Crystal, Symmetry, Case, Functional, Remark, Result, expt.
InGe2SbTe5, P3m1, -, vdW-DF2, doubtful: it includes the strain energy of another functional's geometry, ΔHf 0.0 eV atom⁻¹, -
MgGd2Si2, P4/mbm, -, PBE+U, -, net magnetization 0.0 μB/atom, -
MoTeO6, Pmn2_1, -, rev-vdW-DF2, doubtful, electronic density of states near the Fermi level (within about 0.4 eV) 0.170 states/eV per atom, -
ScYAl2O6, Imm2, -, MACE-MPA-0 (machine-learned potential), -, mean atomic volume 10 Å3/atom, -
TaP, P-6m2, -, DFT (PBEsol), -, D_calc 11.35 g/cc; ⟨dNN⟩ 2.519 angstrom; lattice constant a 3.285 angstrom; lattice constant c 3.317 angstrom; average Ta-site bond length (6 nearest neighbors) 2.519 angstrom, TaP (I41md): density = 11.143 g/cm³ (X-ray)
NbSe2, Pa-3, at 3 GPa, DFT (PBEsol), -, electronic density of states near the Fermi level (within about 0.4 eV) 1.034 states/eV per atom, -
KCu3O2, R-3m, at the lattice parameters of AgCu3O2, DFT (PBEsol), -, ⟨dNN⟩ 1.864 angstrom, -
TiVO4, Cmmm, ε_biax = -2.4% in the (100) plane, PBE+U, -, electronic density of states near the Fermi level (within about 0.2 eV) 0.362 states/eV per atom; spin polarization near the Fermi level 100 %; highest spin magnetic moment among all atomic sites 1.048 μ_B, -
zinc-blende AlAs, F-43m, at 4 GPa, GFN1-xTB (tight binding), -, mean atomic volume 21 Å3/atom, AlAs (F-43m) at ambient pressure: volume = 22.67 Å³/atom (diffraction)
LaLuO3, P3m1, -, CHGNet 0.3.0 (machine-learned potential), -, mean atomic volume 15 Å3/atom, -
CdZn3O4, P3m1, "+4.5% strain along the [0001] axis, no transverse cell relaxation", DFT (PBEsol), -, ⟨dNN⟩ 2.019 angstrom; shortest O–X distance (X in the first shell) 1.978 angstrom; maximum distance from O to its first-shell neighbors 2.249 angstrom, -
alpha-BeSO4, -, -, DFT-LDA, doubtful, orientationally averaged effective hole mass (harmonic average) 4.748 m₀, -
purple plague (AuAl2), -, -, DFT (PBE), -, "electronic density of states near the Fermi level (within about 0.2 eV) 0.306 states/eV per atom; average band velocity magnitude at EF 10.96 10⁵ m/s; Drude ħω_p (rms average over x, y and z) 7.564 eV; direction-averaged ρλ 10.31 10⁻¹⁶ Ω m²", -
LiFeZr2O6, Pmm2, at 8 GPa, HSE06 hybrid DFT, -, net magnetization 0.5 μB/atom, -
Ga4TeSe3, P3m1, -, r2SCAN+rVV10, -, conduction-band effective mass 0.12 m₀, -
VMnZn6, P4/mmm, -, MACE-MPA-0 (machine-learned potential), -, ΔHf 0.0 eV atom⁻¹, -
rock salt HfB, Fm-3m, -, r2SCAN meta-GGA, -, mean atomic volume 14 Å3/atom, -
A15 Nb3Ge, -, ε_biax = -2% in the (110) plane, r2SCAN meta-GGA, -, D_calc 8.749 g/cc; ⟨dNN⟩ 2.609 angstrom; shortest Nb–X distance (X in the first shell) 2.520 angstrom; maximum distance from Nb to its first-shell neighbors 3.211 angstrom; relative change in the (110) interplanar spacing 2.041 %, "unstrained Nb3Ge (β-W type, Pm-3n): density = 8.47 g/cm³ (X-ray density)"
Ga3ScO6, R3, -, SevenNet-l3i5 (machine-learned potential), -, Hill shear modulus 73.38 GPa; VRH Young's modulus 194.1 GPa; C11 314.9 GPa; C12 156.6 GPa; C13 110.3 GPa; C33 272.4 GPa, -
MnNi, Amm2, -, r2SCAN meta-GGA, -, net magnetization 0.0 μB/atom, -
LiCa2In, Fm-3m, -, r2SCAN meta-GGA, -, electronic density of states near the Fermi level (within about 0.2 eV) 0.472 states/eV per atom; average band velocity magnitude at EF 3.755 10⁵ m/s; Hill shear modulus 22.03 GPa; VRH Young's modulus 52.95 GPa; C11 46.41 GPa; C12 21.22 GPa, -
CuS, P4_2/mmc, under 20 GPa pressure, DFT-LDA, doubtful, electronic density of states near the Fermi level (within about 0.2 eV) 0.349 states/eV per atom, -
SrIBr, P4/nmm, under 1 GPa pressure, PBE+D3(BJ), -, mean atomic volume 36 Å3/atom, -
CoTa2O6, C2/m, ε_biax = -0.8% in the (001) plane, DFT (PBEsol), -, net magnetization 0.3 μB/atom, -
Ge7Si3, R3m, +1% biaxial strain in the (11-20) plane, GFN1-xTB (tight binding), -, "E_strained − E_unstrained 2.047 meV per atom; average in-plane normal stress (+ tensile, − compressive) 1.359 GPa", -
In5BP2As4, P1, -, DFT (PBE), -, mean atomic volume 27 Å3/atom, -
OsSnO, Pmn21, "+2.4% biaxial strain in the (001) plane, other dimensions held", DFT (PBEsol), -, ⟨dNN⟩ 2.134 angstrom; shortest O–X distance (X in the first shell) 2.071 angstrom; maximum distance from O to its first-shell neighbors 2.260 angstrom, -
InAlN2, P3m1, ε_biax = -0.8% in the (0001) plane, DFT (PBEsol), without LO-TO splitting, ω_max(Γ) 715 1/cm, -
SiGe, I-4m2, +2% uniaxial strain along [110], HSE06@PBE, -, calculated Eg^dir 0.999 eV, -
InF, -, 2D sheet, HSE06@PBE, -, calculated band-gap energy 2.4 eV, -
AlB5N6, R32, -, PET-MAD-S 1.6 (machine-learned potential), doubtful: it includes the strain energy of another functional's geometry, ΔHf -1.2 eV atom⁻¹, -
Ge2Si, I-4m2, ε_biax = +1% in the (001) plane, HSE06@PBE, -, calculated Eg^dir 0.864 eV, -